Calculations on Ca2NH (calcium nitride hydride) [P-3m1, No. 164] with evGW0@PBEsol yield a computed Eg (direct) of 2.991 eV. Calculations on In4Al3As2Bi5 [R3m] (on the lattice of In4Al3As2Sb5) with GGA-PBEsol yield a lowest zone-center optical phonon frequency (negative if imaginary) of 10.88 cm⁻¹. With r²SCAN, we obtain for Ag2ZnSnS4 [I-42m] (+0.5% biaxial strain in the (001) plane) an energy relative to the unstrained structure of 0.210 meV atom⁻¹ and an average in-plane stress (tensile positive) of 0.293 GPa. Calculations on ordered Hf0.5Zr0.5STe [Cm, No. 8] (+2% biaxial strain parallel to (100), zero out-of-plane strain) with DFT-LDA yield a D(E) averaged from about 0.2 eV below to about 0.2 eV above EF of 0.101 states/eV per atom. With optPBE-vdW, we obtain for TaW [Fd-3m, No. 227] (remark: without LO-TO splitting) a highest Γ-point phonon frequency of 190 cm⁻¹. Calculations on ordered Ga0.25Al0.75P0.75Sb0.25 [Amm2, No. 38] with GFN1-xTB (tight binding) yield a V/N of 22.4 Å³ per atom. Calculations on Ba3SrTa2O9 [P-3m1, No. 164] (-1.2% biaxial strain parallel to (10-10)) with GGA-PBEsol yield a lowest zone-center optical phonon frequency (negative if imaginary) of -117.6 cm⁻¹. In the lab, unstrained Au (Fm-3m) shows a volume of 16.88 Å³/atom (293 K, diffraction). With GGA-PBEsol, we obtain for Au [Fm-3m] (+3% uniaxial strain along [001]) a V/N of 17.1 Å³ per atom. Calculations on RaMgPH [P3m1, No. 156] with PET-MAD-S 1.6+D3(BJ) (machine-learned potential) yield a lowest zone-center optical phonon frequency (negative if imaginary) of 107.7 cm⁻¹. With r²SCAN, we obtain for AgAl4Si [I4_1/amd, No. 141] a D(E) averaged from about 0.4 eV below to about 0.4 eV above EF of 0.290 states/eV per atom. With MS-B86bl, we obtain for W2RuPt [P4/mmm, No. 123] an E_f of -0.21 eV per atom. With HSE, we obtain for Pd3Ga2 [I4/mmm, No. 139] a computed energy gap of 0.00 eV. With GGA-PBEsol, we obtain for ordered Y3Zn2Al0.5Ga0.5 [C2/m, No. 12] a D(E) averaged from about 0.4 eV below to about 0.4 eV above EF of 0.789 states/eV per atom. With PET-OMat-S (machine-learned potential), we obtain for HfPd2Cu [I4/mmm] a lowest zone-center optical phonon frequency (negative if imaginary) of 126.2 cm⁻¹. Calculations on Sr2Au [Fm-3m, No. 225] (at the lattice parameters of Ba2Au) with OFR2 yield a D(E) averaged from about 0.2 eV below to about 0.2 eV above EF of 1.068 states/eV per atom and a mean Fermi speed of 3.488 10⁵ m/s. With rVV10, we obtain for GeClBr [C2/m, No. 12] (at 2 GPa) a V/N of 26.2 Å³ per atom. With DFT-LDA, we obtain for ordered Cd0.4Zn0.6S0.4Se0.6 [Imm2, No. 44] (+0.5% biaxial strain parallel to (001)) a V/N of 22.7 Å³ per atom. Calculations on B3N2As [I-4m2] (+2.25% uniaxial strain along [110]) with DD-r2SCANH yield a computed energy gap of 1.90 eV. Calculations on CsOsF6 (cesium hexafluoroosmate(V)) [R-3m, No. 166] with SevenNet-l3i5 (machine-learned potential) (remark: without LO-TO splitting) yield a highest Γ-point phonon frequency of 636 cm⁻¹. With r2SCAN-L, we obtain for Fe2NiPb [F-43m] an E_f of 0.30 eV per atom. Calculations on Cs3PS3 [R3m, No. 160] with r2SCAN+D4 yield an E_f of -1.17 eV per atom. Calculations on ordered Sc0.5Al0.5N [R-3m, No. 166] (uniaxial strain ∥ [11-20]: -0.8%) with GGA-PBEsol yield an energy relative to the unstrained structure of 0.849 meV atom⁻¹ and a uniaxial stress (+ tensile, − compressive) of -3.343 GPa. Calculations on MnPtF6 [R-3] (+2% uniaxial strain along [11-20]) with HISS yield a magnetization M of 0.00 μB per atom. With LAK, we obtain for GaB2P3 [P3m1, No. 156] a computed Eg (direct) of 1.774 eV. With MACE-MPA-0 (machine-learned potential), we obtain for RuRh2Ag [P3m1, No. 156] (at the lattice parameters of RuCo2Ag) a lowest zone-center optical phonon frequency (negative if imaginary) of 84.48 cm⁻¹. Calculations on Cu2Ga3 [P-3m1, No. 164] (uniaxial strain ∥ [0001]: +1.5%) with GGA-PBEsol yield a V/N of 14.9 Å³ per atom. Calculations on Cd2SiS4 [I-42m, No. 121] (uniaxial strain ∥ [100]: +1%) with r²SCAN yield a V/N of 24.8 Å³ per atom. Calculations on ordered Cd0.75Zn0.25Se [R3m, No. 160] (at the lattice parameters of Cd3ZnS4) with DFT-LDA yield a computed energy gap of 0.62 eV. With PET-OMat-S (machine-learned potential), we obtain for ordered Ba0.5Sr0.5CoGaSn2 [Amm2, No. 38] a bulk elastic modulus of 57 GPa. Calculations on Mn2GeSe4 [I-42m, No. 121] with TASK yield an electron band mass of 0.70 m0. Calculations on AlBP2 [P3m1] with PET-OMAD-S (machine-learned potential) yield a V/N of 15.7 Å³ per atom. Calculations on LuIn4GaN6 [C2/m, No. 12] with RS-DDH yield a computed energy gap of 0.94 eV.